Calculated properties

We ran DFT-LDA on Fe2PtNi (Pmmm) and found that its formation energy per atom is -0.07 eV/atom.
When CuAlO2 (P4/mmm) is calculated with PBE+D3(BJ), the formation energy per atom is -1.33 eV/atom.
When tetragonal YAlN2 (P4/mmm, #123) is calculated with AM05, the formation energy per atom is -1.24 eV/atom.
We ran DFT (PBE) on NaLiSbNbO6 (R3) and found that its formation energy per atom is -2.03 eV/atom.
We ran DFT (PBEsol) on tetragonal Ba2TiTaO6 (P4/mmm, #123) and found that its formation energy per atom is -3.15 eV/atom.
We ran DFT (PBEsol) on monoclinic HfZrTiN3 (C2/m, #12) and found that its formation energy per atom is -1.87 eV/atom.
When cubic NbAl2 (Fm-3m, #225) is calculated with DFT (PBE), the formation energy per atom is 0.45 eV/atom.
We ran MACE-MPA-0 (machine-learned potential) on cubic Pt3P2Se2 (I2_13, #199) and found that its formation energy per atom is -0.29 eV/atom.
We ran revPBE on orthorhombic YNbSi2 (Pmc2_1, #26) (remark: doubtful: it includes the strain energy of another functional's geometry) and found that its formation energy per atom is -0.62 eV/atom.
When cubic V2Ni (Fm-3m, #225) is calculated with DFT (r2SCAN) (remark: doubtful: it includes the strain energy of another functional's geometry), the formation energy per atom is 0.50 eV/atom.
We ran DFT (PBEsol) on orthorhombic SrCaVMnO6 (Pmmm, #47) (remark: doubtful) and found that its formation energy per atom is -2.64 eV/atom.
We ran DFT-LDA on monoclinic AlB4N4P (Cm, #8) (remark: doubtful: it includes the strain energy of another functional's geometry) and found that its formation energy per atom is -0.89 eV/atom.
We ran TPSS on GaAlPSb (Pmm2) (remark: doubtful: it includes the strain energy of another functional's geometry) and found that its formation energy per atom is -0.25 eV/atom.
We ran DFT (PBE) on gamma-TiAl (P4/mmm) and found that its formation energy per atom is -0.41 eV/atom. As measured, it has a formation enthalpy of -72.7 kJ/mol.
We ran optB86b-vdW on rhombohedral Na4MnSiF12 (R-3m, #166) (remark: doubtful: it includes the strain energy of another functional's geometry) and found that its formation energy per atom is -2.92 eV/atom.
When Ir5Ge2Si3 (P4/mmm) is calculated with DFT (r2SCAN), the formation energy per atom is -0.17 eV/atom.